formula; symmetry; case; theory; volume [Å³ per atom]; measured
hafnium titanium vanadium oxide (Hf2TiVO8); Pmm2; -0.8% uniaxial strain along [010]; PET-OMat-S (machine-learned potential); 12.9; -
WCo3; Pm-3n; -; HSE06; 12.0; WCo3 (P63/mmc): volume = 11.69 Å³/atom (diffraction)
Au2Co2TeO6; C2/m; -; MACE-MPA-0 (machine-learned potential); 14.8; -
B5N4P; Imm2; -; PET-MAD-S 1.6 (machine-learned potential); 6.9; -